First-principles data

formula	space group	case	theory	result	expt.
perovskite strontium ferrate(IV)	-	pH: 0	a Pourbaix diagram (r2SCAN, with tabulated energies of ions and oxides)	thermodynamic driving force for aqueous decomposition at pH 0 and a potential of 1.4 V 0.37 eV/atom; fraction of atoms, not counting oxygen and hydrogen, that pass into solution or the gas phase at pH 0 and a potential of 1.4 V 100 %; V(O-containing solid products)/V(parent) at pH 0, E = 1.4 V 0.0	-
monoclinic Sr₂Ir₃O₈	C2/m	(100)-oriented surface, slab: large	r2SCAN	*CO adsorption energy ΔE from r2SCAN -0.46 eV; *H₂O adsorption energy ΔE from r2SCAN -1.13 eV; r²SCAN relative adsorption energy ΔΔE_ads(CO − H₂O) 0.66 eV	-
triclinic Ag₂VO₂(AsO₄)	P-1	-	DD-r2SCANH with spin-orbit coupling	theoretical E_gap 3.44 eV	-
YVO3	Pnma	-	r2SCAN+rVV10	volume per atom 11.1 A^3/atom	volume 11.14 Å³/atom (diffraction)
tetragonal Ag₈Cu₈Hg₈Ge₇VS₃₂	I-4	-	HSE06	theoretical E_gap 1.22 eV	-
BaSeO4	Pnma	(210) surface	r2SCAN	H₂O adsorption energy with the functional used in this calculation -0.69 eV	-
FeAsTe	P21/c	-	r2SCAN	E_form of the lowest-energy stoichiometric antisite pair 0.56 eV	-
monoclinic ordered CuAlSe₀.₅S₁.₅	C2	-	a fit to the RPA's screening (on r2SCAN's bands)	inverse range of the dielectric screening 1.27 Å⁻¹	-
cubic LaMgAl₄	F-43m	-	r2SCAN, from the Fermi surface	mean plasma energy ħω_p 3.88 eV	-
monoclinic AgHgSbSe₂	P2₁/m	-	r2SCAN+rVV10	theoretical E_gap 0.28 eV	-
FePd5As	P4/mmm	-	r2SCAN	volume per atom 15.3 A^3/atom	-
hexagonal ZrBeB	P-6m2	(10-12)-oriented surface	r2SCAN	surface energy 2.84 J m⁻²	-
tetragonal ordered Mg₀.₅Hg₀.₅Se	P-4m2	-	r2SCAN+rVV10	lowest hole effective mass in any crystal direction 0.77 mₑ; hole effective mass in the heaviest direction 1.08 mₑ; abs(E_v↑ − E_v↓) 0.00 eV; vertical energy spacing from the valence band edge to the next band below 0.00 eV	-
orthorhombic CrOF	Pmmn	(001)-oriented surface	r2SCAN+U+rVV10	surface energy 0.23 J m⁻²	-
orthorhombic ScPd₂Sn₂	Pmmn	(011)-oriented surface	r2SCAN	surface energy 1.07 J m⁻²	-
orthorhombic TaVB₃	Cmcm	lanthanum dissolved at low concentration	r2SCAN	enthalpy of dissolution per La atom 4.52 eV; E_sol(La) at the solubility limit 6.17 eV; La impurity relaxation volume Ω_rel 14.1 Å3	-